DFT results

DFT (PBEsol) run on WMo3N4 (space group P-6m2) finished: atomic volume = 9.9 Å^3/atom
SCAN run on Li2BiAsO6 (space group R3) finished: atomic volume = 10.8 Å^3/atom
SevenNet-l3i5 (machine-learned potential) run on orthorhombic As2In3Sb (space group F222) finished: atomic volume = 31.9 Å^3/atom
SevenNet-l3i5 (machine-learned potential) run on layered LiNbO2 finished: atomic volume = 9.9 Å^3/atom; vs experiment: volume = 9.66 Å³/atom (diffraction)
rigid-ion Morse (force field) run on cubic MgO (space group Pm-3n) finished: atomic volume = 15.0 Å^3/atom; vs experiment: MgO (Fm-3m): volume = 9.35 Å³/atom (300 K, diffraction)
DFT (PBE) run on monoclinic GeSi3 (space group C2) finished: atomic volume = 19.3 Å^3/atom
r2SCAN meta-GGA run on Y2STe2 (space group Amm2) finished: atomic volume = 34.0 Å^3/atom
PET-OMAD-S (machine-learned potential) run on InGaN2 (space group P3m1) finished: atomic volume = 13.4 Å^3/atom